DFT results

compound; symmetry; system; theory; remark; average volume per atom [A^3/atom]; experiment
cesium hexaiodostannate double perovskite; -; -0.75% (001) biaxial strain; PET-MAD-S 1.6 (machine-learned potential); -; 44.6; unstrained Cs2SnI6 (Fm-3m): volume 43.67 Å³/atom (293 K, diffraction)
monoclinic SnGe₅; C2/m; -0.5% (001) biaxial strain; GGA-PBE; -; 25.7; -
AgCu3O2; R-3m; -; MACE-MPA-0 (machine-learned potential); -; 14.5; -
ZrNb7N8; Cmmm; -; PET-OMAD-S (machine-learned potential); -; 10.6; -
orthorhombic Ag₂CuSn; Pmm2; -; GGA-PBE; -; 17.9; -
hexagonal Pt₃Zn₃Sn₂; P6̄m2; +1.5% (0001) biaxial strain; GGA-PBEsol; -; 16.8; -
tetragonal Sr₃Ti₂SnO₉; P4/mmm; uniaxial [001] strain of -0.8%; MACE-MPA-0 (machine-learned potential); -; 12.7; -
FeMo2; P-3m1; P-3m1 order with 50% unlike pairs; vdW-DF-cx; -; 14.2; -
rhombohedral Li₂TaVO₆; R3̄; -; MACE-MPA-0 (machine-learned potential); -; 10.3; -
tetragonal Sr₂MnTeO₆; I4/m; -; PET-OMat-S (machine-learned potential); not the ground state; 13.5; -
rhombohedral Mn₃Fe₈Co; R32; uniaxial [11̄00] strain of -0.75%; MEAM (force field); -; 11.9; -
VMo2CrN4; P-6m2; -; GGA-PBEsol; -; 8.9; -
orthorhombic W₂CoNi; Pmmm; +1.5% (001) biaxial strain; SevenNet-0 (machine-learned potential); -; 13.5; -
monoclinic Si₂COS; Cc; uniaxial [010] strain of -1.6%; SevenNet-l3i5+D3(BJ) (machine-learned potential); -; 15.5; -
trigonal PtSeTe; P3m1; external pressure of 3 GPa; PBE+D3(BJ); -; 20.9; -
Ta3TiC4; Cmmm; -; GGA-PBEsol; -; 10.7; -